Simulation summary

At the DFT (LDA) level, Na4Y2ScInS8 [C2/m] (+3% biaxial strain in the (100) plane, other dimensions held) shows a calculated lowest direct bandgap of 0.892 eV.
At the HSE06+D3 level, Zr2Sn2S5Se3 [P3m1] (at 4 GPa) shows a ΔV/V of -10.93 %.
At the DFT-PBEsol level, RuIr3 [Pm-3m] (remark: doubtful) shows a mean Fermi speed of 6.664 10⁵ m/s.
According to LDA+U, C10H24Cu2N4O8 [P-1] (at 8 GPa) (remark: not the ground state) has a largest on-site spin moment of 0.610 μ_B.
At the mBEEF level, monoclinic FeTi2Si2 (iron titanium silicide) [C2/m] ((001) in-plane biaxial strain of -3%) shows a spectral reflectance at 589 nm of 52.87 %, a refractive index at 589 nm of 3.427, an absorption index k at 589 nm of 3.080, a refractive index at 193 nm of 2.063 and an absorption index k at 193 nm of 2.091.
At the r2SCAN+SOC level, cubic TiAl3 shows a N(E) within ~0.2 eV of E_F of 0.557 states/eV per atom.
At the DFT-HSE06 level, monoclinic BaSrGeAs2 [P2_1] ((001) in-plane biaxial strain of +0.75%) shows a calculated lowest direct bandgap of 1.278 eV.
Experiment gives MnCoGe (hexagonal Ni2In-type, P63/mmc) an ordered moment of 2.4 μB (for Mn, NMR). According to DFT-PBEsol, MnCoGe [P63/mmc] (-2.25% uniaxial strain along [11-20], other dimensions held) has a N(E) within ~0.2 eV of E_F of 0.804 states/eV per atom, a spin polarization near the Fermi level of -14.26 %, a largest on-site spin moment of 2.389 μ_B, a strain energy of 6.732 meV per atom and a σ_uniaxial (tensile > 0) of -8.358 GPa.
At the DFT-PBEsol level, rhombohedral Li2AgAsI6 [R-3] shows an elastic stiffness c13 of 14.30 GPa, an elastic stiffness c33 of 34.36 GPa, an elastic stiffness c44 of 9.00 GPa, a polycrystalline Poisson's ratio ν (Hill average) of 0.291, an aggregate compressional wave velocity V_P of 2.620 km s⁻¹ and a transverse acoustic velocity v_T in polycrystalline form of 1.421 km s⁻¹.
At the PET-OMat-S (machine-learned potential) level, trigonal intermetallic Nb10Sn7 [P-31m] shows a polycrystalline shear modulus in the Voigt-Reuss-Hill approximation of 60.63 GPa, a Hill Young's modulus E_H of 159.5 GPa, an elastic stiffness c11 of 233.1 GPa, an elastic stiffness c12 of 98.09 GPa, an elastic stiffness c13 of 97.22 GPa and an elastic stiffness c33 of 247.3 GPa.
At the r2SCAN+SOC level, orthorhombic intermetallic Au2GaSn2 [Cmc2_1] shows a ΔE_f of -0.12 eV atom⁻¹.
According to AM05, CoPb [C2/m] has a N(E) within ~0.2 eV of E_F of 0.852 states/eV per atom.
According to DFT-r2SCAN, antiperovskite Yb3AlC [Pm-3m] (in the Yb3InC lattice) (remark: doubtful: two programs disagree under PBEsol) has a N(E) within ~0.2 eV of E_F of 1.469 states/eV per atom.
At the PBEsol0 level, tetragonal MgY2Se4 (magnesium yttrium selenide) [I-4] (in the MgIn2Se4 lattice) shows a calculated bandgap energy of 3.63 eV.
At the TM level, monoclinic ordered Mn8Sn0.5Ge0.5 [C2/m] (remark: doubtful: the average over energy may be far from the value at the Fermi level itself, and can even change the other way) shows a N(E) within ~0.4 eV of E_F of 1.166 states/eV per atom.
At the HISS level, monoclinic intermetallic RhCoNi2Pt2 [Cm] shows a calculated bandgap energy of 0.00 eV.